First-principles data

LDA predicts that fcc Cu (at 1.5 GPa) has an atomic volume of 10.8 Å³ per atom. As measured, Cu (Fm-3m) at ambient pressure has a volume of 11.50 Å³/atom (diffraction).
LDA gives a 2D slab of Br<sub>4</sub>MgMn a highest spin magnetic moment among all atomic sites of 4.297 μ_B.
GGA-PBE gives AuPd<sub>3</sub>Sn<sub>4</sub> in C2/m (on the lattice of AuCu3Sn4) an avg. NN distance r<sub>NN</sub> of 2.667 Å and an avg. NN distance at the Pd site (8 neighbors) of 2.725 Å.
GGA-PBE predicts that tausonite (O<sub>3</sub>SrTi) (+1% biaxial strain in the (110) plane) has an atomic volume of 12.4 Å³ per atom. As measured, unstrained O3SrTi (Pm-3m) has a volume of 11.91 Å³/atom (diffraction).
PET-MAD-S 1.6 (machine-learned potential) gives Zn4Te3Se in P-43m a lowest Γ-point phonon frequency excluding acoustic modes (imaginary reported as negative) of 61.03 cm^-1.
LDA gives C<sub>4</sub>GePb<sub>5</sub> in R3m a DOS within ~0.2 eV of E<sub>F</sub> of 0.180 states/eV per atom.
GGA-PBE predicts that Ni2AlAs in Pmn21 has a length of lattice vector a of 3.511 Å, a length of lattice vector b of 5.393 Å, a unit cell dimension c of 5.730 Å, a mass density of 6.712 g/cm^3, an avg. NN distance r<sub>NN</sub> of 2.370 Å and a shortest Al–neighbor distance in the first coordination shell of 2.393 Å.
LDA gives O<sub>8</sub>SiTi<sub>3</sub> in C2/m a calculated minimum direct band gap of 1.272 eV.
HSE06@PBE gives cubic perovskite F<sub>3</sub>KMg a calculated band gap of 9.19 eV.
GLLB-SC predicts that Cd<sub>2</sub>PbSSe<sub>2</sub> in Imm2 (remark: doubtful) has a harmonic mean of the directional hole effective masses of 1.472 m₀.
GGA-PBE predicts that BHf<sub>4</sub>Mo<sub>2</sub>N in P-3m1 (at 4 GPa) has a relative change in volume ΔV/V<sub>0</sub> of -2.232 %.
GGA-PBE predicts that GeNi<sub>2</sub>SiYb in I4mm has a single-crystal elastic constant C33 of 160.7 GPa and a single-crystal elastic constant C44 of 50.18 GPa.
GGA-PBEsol predicts that a sheet of PtZrSSe3 (+0.75% biaxial strain in its plane) (remark: doubtful) has an EA of 4.82 eV.
GGA-PBE predicts that As<sub>2</sub>PbSi in P3m1 (remark: doubtful: it includes the strain energy of another functional's geometry) has a formation enthalpy of 0.26 eV atom⁻¹.
LDA gives Ge3SiO8 in P2/m (+2% biaxial strain in the (100) plane) a calculated minimum direct band gap of 1.962 eV.
GFN1-xTB (tight binding) predicts that Co4GeSi3 in R3 has an atomic volume of 11.6 Å³ per atom.